{"compound": "alpha-AsS", "system": "+1.8% shear strain between [010] and [001]", "method": "rev-vdW-DF2", "CBM effective mass [m0]": 0.75}
{"compound": "PtPdSi", "space_group": "F-43m", "system": "+3% biaxial strain in the (001) plane", "method": "PBEsol", "remark": "doubtful", "ΔE vs. the undeformed cell [meV/atom]": 17.23}
{"compound": "Fe7Co intermetallic", "space_group": "#229", "system": "-2% biaxial strain in the (001) plane", "method": "SevenNet-l3i5 (machine-learned potential)", "V/N [Å3/atom]": 11.6}
{"compound": "tetragonal SiS2", "space_group": "I-42d", "measured": "SiS2 (Ibam): formation enthalpy = -250.6 kJ/mol (298 K)", "method": "PBE+D3", "E_form [eV atom⁻¹]": -0.72}
{"compound": "ordered Si0.5Ge0.5", "space_group": "#186", "system": "-1.5% biaxial strain in the (0001) plane", "method": "LDA", "wavenumber of the lowest-lying optical phonon at the Brillouin zone centre (negative if imaginary) [cm^-1]": 54.37}
{"compound": "niobium molybdenum nitride (NbMoN2)", "space_group": "#187", "system": "at 15 GPa", "method": "WC", "DOS near EF (about ±0.2 eV) [states/eV per atom]": 0.357}
{"compound": "KCrAs2O7", "space_group": "#5", "system": "-4.5% biaxial strain in the (001) plane", "method": "PBE", "remark": "doubtful: the cells may differ in a second way, such as a distortion that only some of them made, so their differences needn't come from the stated change", "max. atomic spin moment ms [μB]": 2.946}
{"compound": "tin lead silicide (Sn2PbSi)", "space_group": "#115", "method": "TPSS", "remark": "doubtful", "DOS near EF (about ±0.2 eV) [states/eV per atom]": 0.130}
{"compound": "ZrTi5N6", "space_group": "C2/m", "system": "-1% biaxial strain in the (001) plane", "method": "PBE", "DOS near EF (about ±0.4 eV) [states/eV per atom]": 0.425, "ΔE vs. the undeformed cell [meV/atom]": 3.261, "mean in-plane stress σ∥ (positive = tensile) [GPa]": -5.224}
{"compound": "antifluorite Li2O", "system": "at 1.5 GPa", "measured": "Li2O (Fm-3m) at ambient pressure: band gap = 8.0 eV (single crystal)", "method": "GLLB-SC", "calculated band-gap energy [eV]": 9.28}
{"compound": "wurtzite GaSb", "space_group": "#186", "system": "-1% biaxial strain in the (0001) plane", "method": "r2SCAN", "V/N [Å3/atom]": 28.2}
{"compound": "HfVMnOs", "space_group": "F-43m", "method": "PBE", "V/N [Å3/atom]": 14.7}
{"compound": "cubic perovskite SrFeO3", "space_group": "#221", "measured": "saturation moment per atom = 0.7 μB (in a saturating field, 4 K, pulsed-field magnetization along [111])", "method": "PBEsol", "net spin moment [μB per atom]": 0.67}
{"compound": "tetragonal BaTiO3", "system": "-1% biaxial strain in the (100) plane", "method": "MACE-MPA-0 (machine-learned potential)", "ΔE vs. the undeformed cell [meV/atom]": 1.567, "mean in-plane stress σ∥ (positive = tensile) [GPa]": -1.937}
{"compound": "potassium gold oxide (KAuO2)", "space_group": "#63", "system": "-1% uniaxial strain along [001]", "method": "PBE", "ΔE vs. the undeformed cell [meV/atom]": 1.073, "tension-positive uniaxial stress [GPa]": -1.563}
{"compound": "calcium gallium phosphide (CaGa2P2)", "space_group": "#166", "system": "on the lattice of CaGa2As2", "method": "SCAN", "remark": "doubtful: the gap is so narrow that the bands may be crossed or inverted", "calculated band-gap energy [eV]": 0.11}
{"compound": "wurtzite GaAs", "space_group": "#186", "system": "+3.6% uniaxial strain along [11-20]", "measured": "unstrained GaAs (F-43m): volume = 22.59 Å³/atom (diffraction)", "method": "PBEsol", "V/N [Å3/atom]": 23.1}
{"compound": "Si4C3Ge", "space_group": "#25", "system": "at 4 GPa", "method": "rev-vdW-DF2", "V/N [Å3/atom]": 13.1}
{"compound": "tungsten molybdenum vanadium sulfide (WMo2VS8)", "space_group": "#25", "method": "PBE+D3(BJ)", "E_form [eV atom⁻¹]": -0.98}
{"compound": "CaCoSi2O6", "space_group": "C2/c", "system": "+1% uniaxial strain along [010]", "method": "MACE-MPA-0 (machine-learned potential)", "ΔE vs. the undeformed cell [meV/atom]": 0.411, "tension-positive uniaxial stress [GPa]": 1.151}
{"compound": "ordered BaZr0.5Ti0.5O3", "space_group": "#225", "method": "PBE", "CBM effective mass [m0]": 0.64}
{"compound": "Pb2SbI", "space_group": "#156", "method": "r2SCAN", "V/N [Å3/atom]": 41.2}
{"compound": "indium gallium oxide (InGaO3)", "space_group": "#148", "system": "-1.6% uniaxial strain along [1-100]", "method": "PBE", "CBM effective mass [m0]": 0.18}
{"compound": "NaSnP", "space_group": "P4/nmm", "method": "MACE-MPA-0 (machine-learned potential)", "remark": "without LO-TO splitting", "ω_max(Γ) [cm^-1]": 250}